First-principles data

CsMo6S12 (P-1) by r2SCAN -> shear modulus 15 GPa, Young's modulus 39 GPa
BiVWO7 (P-1) by r2SCAN+rVV10 -> shear modulus 49 GPa, Young's modulus 120 GPa
Ruddlesden-Popper Sr2IrO4 by r2SCAN -> shear modulus 54 GPa, Young's modulus 143 GPa
Zr4Nb4Si8Sb4Se3S (P4mm) by r2SCAN -> shear modulus 68 GPa, Young's modulus 164 GPa
PdSeS (P2_1) by r2SCAN+rVV10 -> shear modulus 22 GPa, Young's modulus 57 GPa
YCu (Cmcm) by r2SCAN -> shear modulus 16 GPa, Young's modulus 46 GPa
TiV2N3 (P-3m1) by r2SCAN -> shear modulus 187 GPa, Young's modulus 456 GPa
WCr (Pm-3m) by r2SCAN -> shear modulus 144 GPa, Young's modulus 372 GPa
SrCu2O4 (I4_1/a) by r2SCAN -> shear modulus 47 GPa, Young's modulus 126 GPa
V6CN (P-1) by r2SCAN -> shear modulus 110 GPa, Young's modulus 284 GPa
Nb4AsSe (Pmma) by r2SCAN+rVV10 -> shear modulus 63 GPa, Young's modulus 156 GPa
LiZnVO4 (R3) by r2SCAN -> shear modulus 24 GPa, Young's modulus 65 GPa
Ti (P6/mmm) by PBEsol -> shear modulus 63 GPa, Young's modulus 161 GPa [measured: shear modulus = 60 GPa (polycrystal, resonant ultrasound), Young's modulus = 152 GPa (polycrystal, resonant ultrasound)]
NaNiVO4 (P4_122) by r2SCAN -> shear modulus 67 GPa, Young's modulus 173 GPa
MnFe3GeTe2 (P6_3/mmc) by r2SCAN -> shear modulus 24 GPa, Young's modulus 65 GPa
Sc2WOs3 (P-3m1) by r2SCAN -> shear modulus 128 GPa, Young's modulus 325 GPa
ReIrSi2 (P2_1) by r2SCAN -> shear modulus 80 GPa, Young's modulus 213 GPa
LaTi3VN5 (Pmmn) by r2SCAN -> shear modulus 122 GPa, Young's modulus 310 GPa
Rb2HfO2F2 (I4/mmm) by r2SCAN -> shear modulus 31 GPa, Young's modulus 81 GPa
Cu4Al3 (R-3) by r2SCAN -> shear modulus 52 GPa, Young's modulus 139 GPa
Mg2FeIr2 (C2/m) by r2SCAN -> shear modulus 49 GPa, Young's modulus 131 GPa
CoVO4 (C2/m) by r2SCAN+U -> shear modulus 91 GPa, Young's modulus 236 GPa
Cs2Ca2BiSb (P4/nmm) by r2SCAN+rVV10 -> shear modulus 9 GPa, Young's modulus 23 GPa
CaIn2I4 (Pnma) by r2SCAN -> shear modulus 7 GPa, Young's modulus 17 GPa
Ca7Cu8NiO16 (Amm2) by r2SCAN+U -> shear modulus 48 GPa, Young's modulus 127 GPa
Na2Ba3HgPo2Te2 (P4/nmm) by r2SCAN+rVV10 -> shear modulus 12 GPa, Young's modulus 32 GPa
Chevrel-phase MgMo3Se4 (P-1) by r2SCAN -> shear modulus 29 GPa, Young's modulus 73 GPa
Zn15Al (P-6m2) by r2SCAN+rVV10 -> shear modulus 49 GPa, Young's modulus 123 GPa
Ba3In2O6 (R-3c) by r2SCAN -> shear modulus 44 GPa, Young's modulus 115 GPa
TaNb2Sn (P4/nmm) by r2SCAN -> shear modulus 43 GPa, Young's modulus 118 GPa
Ni5Ta3O12 (R-3) by r2SCAN -> shear modulus 59 GPa, Young's modulus 160 GPa
MoPt2 (P2/m) by r2SCAN -> shear modulus 108 GPa, Young's modulus 286 GPa